{"formula": "NaCuSnSe2", "sg": "P4/nmm", "case": "element: Cu", "xc": "a learned potential, harmonic, on a structure that the potential relaxed and DFT didn't", "lowest Γ-point optical phonon frequency from a machine-learned potential (negative if imaginary) [1/cm]": -36, "MLIP highest zone-center phonon frequency without the non-analytical correction [1/cm]": 206, "lowest vibrational wavenumber among modes that double the unit cell (machine-learned force field, negative when imaginary) [1/cm]": -32, "imaginary soft-mode frequency from an ML potential (most negative value, 0 if none) [1/cm]": -36, "phonon ω_max (MLIP) [1/cm]": 215}
{"formula": "hexagonal manganese(III) hydroxide", "sg": "P6₃", "xc": "r2SCAN+rVV10", "formation energy per atom [eV/atom]": -1.43, "lab value": "Mn(OH)3 (phase not stated): formation enthalpy = -212 kcal/mol (298 K, precipitated)"}
{"formula": "monoclinic Co₂F₁₀Mn₃", "sg": "C2/m", "case": "element: Mn", "xc": "PBEsol+U+V (U and V by linear response)", "maximum local magnetic moment (PBEsol+U+V) [μ_B]": 4.23}
{"formula": "trigonal Li₅N₂Ni", "sg": "P3̄m1", "xc": "GGA-PBE", "largest local moment [μ_B]": 0.66, "net magnetization [T]": 0.13, "absolute DOS spin polarization at EF [%]": 99, "energy by which FM order is favored over the best competing order [meV per magnetic atom]": 6}
{"formula": "tetragonal rhenium nitride tetrachloride", "sg": "I4", "xc": "r2SCAN+U+rVV10", "total magnetic moment per atom [Bohr magnetons per atom]": 0.00}
{"formula": "cubic Cs₂I₆Tc", "sg": "Fm3̄m", "xc": "r2SCAN+rVV10", "formation energy per atom [eV/atom]": -1.00}
{"formula": "TlTaS3", "sg": "Cmc21", "case": "no spin", "xc": "r²SCAN", "V/N [Å³/atom]": 27.7, "lab value": "TlTaS3 (Pnma): volume = 22.97 Å³/atom (diffraction)"}
{"formula": "orthorhombic Cs₂HfO₃", "sg": "Cmcm", "xc": "r2SCANh", "total magnetic moment per atom [Bohr magnetons per atom]": 0.00}